| Compound | Space group | Case | Functional | Remark | Result | measured |
|---|---|---|---|---|---|---|
| La2AuAgSb4 | P-4m2 | - | PBEsol | - | a-axis length 4.394 angstrom; c 10.52 angstrom | - |
| HfZrS4 | P2/m | sheet, 3 layers | optB88-vdW | - | E_vac − E_CBM 5.70 eV | - |
| trigonal GaSb | P3m1, no. 156 | neutral H interstitial defect, 36-atom cell | r2SCAN | - | calculated maximum gap around the Fermi energy 0.293 eV; calculated E_gap (HOMO-LUMO) 0.000 eV | undoped GaSb (zincblende, F-43m): band gap = 0.7 eV (300 K) |
| tetragonal PdIn | P4/mmm, no. 123 | neutral In vacancy, under +1% of biaxial strain in the (001) plane, 32-atom cell | PBE | - | electronic DOS in a window of about ±0.4 eV centered on the Fermi energy 0.389 states/eV per atom | - |
| trigonal BaSrSi4 | P-3m1, no. 164 | Bi-on-Si substitution (site 1 of 2), 1 in 16 | PBE | - | energy of substitution 0.74 eV | - |
| monoclinic NbWTe4 | Cm, no. 8 | - | rev-vdW-DF2 | doubtful: it includes the strain energy of another functional's geometry | formation energy per atom -0.15 eV/atom | - |
| rhombohedral Si2CGe(11-20) | R3m, no. 160 | 5.2 Å film | PBE | - | electronic DOS in a window of about ±0.2 eV centered on the Fermi energy 0.319 states/eV per atom | - |
| GaSe | - | neutral Se vacancy in a sheet, 36-atom cell | PBEsol | - | vertical distance between the top and bottom atoms 5.088 angstrom; average outward displacement of the defect's nearest neighbors -0.291 angstrom; max. displacement of host atoms 0.349 angstrom | - |
| β-InSe | P6_3/mmc, no. 194 | nanosheet, 3 layers | HSE06@PBE | - | calculated E_gap 1.39 eV | bulk InSe (P63/mmc): band gap = 1.34 eV (single crystal, 17 K, optical absorption edge) |
| cubic AlN(110) | F-43m, no. 216 | 9.3 Å film | PBE | - | surface formation energy 2.22 J/m2 | - |
| monoclinic OsSbS | P2_1/c, no. 14 | - | HSE06 | - | calculated E_g^dir 2.135 eV | band gap = 1.2 eV (thermal gap, from data above 700 K, resistivity vs temperature) |
| monoclinic Pt2GeSi(010) | P2_1/m, no. 11 | 3.6 Å film | LDA | - | electronic DOS in a window of about ±0.2 eV centered on the Fermi energy 0.620 states/eV per atom | - |
| GaSBr | - | As-on-S substitution in a sheet, 12.5% As | HSE06 | - | calculated maximum gap around the Fermi energy 1.058 eV; calculated E_gap (HOMO-LUMO) 0.000 eV | - |
| orthorhombic Mo2AsP | Pmn2_1, no. 31 | - | WC | doubtful: it includes the strain energy of another functional's geometry | formation energy per atom -0.42 eV/atom | - |
| MoTe2 | P21/m | sheet, 3 layers | r2SCAN | - | electronic DOS in a window of about ±0.2 eV centered on the Fermi energy 0.261 states/eV per atom | - |
| hexagonal delafossite CuScO2(11-20) | - | 8.0 Å film | PBE | - | E_vac − E_VBM 4.19 eV | - |
| orthorhombic Cs2Se3(100) | Cmc2_1, no. 36 | 4.1 Å film | PW91 | - | E_vac − E_VBM 4.51 eV | - |
| rhombohedral Pd4Si3Ge | R3, no. 146 | - | PET-OMAD-S (machine-learned potential) | - | polycrystalline shear modulus in the Voigt-Reuss-Hill approximation 22.35 GPa; Young's modulus (Voigt–Reuss–Hill average) 64.00 GPa; ω_max(Γ) of the simulation cell 287.1 1/cm; energy of mixing ΔE_mix (reference states: PdSi and PdGe, both in space group P213) 7.825 meV atom⁻¹; ν_VRH 0.432; v_L (polycrystal) 4.686 km s⁻¹ | - |
| cuprite Cu2O(111) | - | 7.2 Å film | r2SCAN | - | mean nearest-neighbour distance 1.838 angstrom; extent of the slab's atomic coordinates along the surface normal 6.163 angstrom; separation of the closest pair of atoms 1.820 angstrom | - |
| tetragonal TaNbC2 | P4/mmm, no. 123 | - | PET-OMAD-S (machine-learned potential) | - | polycrystalline shear modulus in the Voigt-Reuss-Hill approximation 142.4 GPa; Young's modulus (Voigt–Reuss–Hill average) 367.1 GPa; single-crystal elastic constant C11 471.3 GPa; single-crystal elastic constant C12 264.6 GPa; single-crystal elastic constant C13 132.9 GPa; single-crystal elastic constant C33 602.9 GPa | - |
| TiVCo2Si2 | P21/m | - | LDA | - | separation of the closest pair of atoms 2.216 angstrom | - |
| Se | C2 | - | rVV10 | - | average volume per atom 26.8 A^3/atom | Se (P21/c): volume = 29.25 Å³/atom (150 K, diffraction) |
| rhombohedral YAlN2 | R-3m, no. 166 | - | BLYP | doubtful: it includes the strain energy of another functional's geometry | formation energy per atom -1.25 eV/atom | - |
| tetragonal NiZnAl4 | I422, no. 97 | - | r2SCAN | - | electronic DOS in a window of about ±0.2 eV centered on the Fermi energy 0.330 states/eV per atom | - |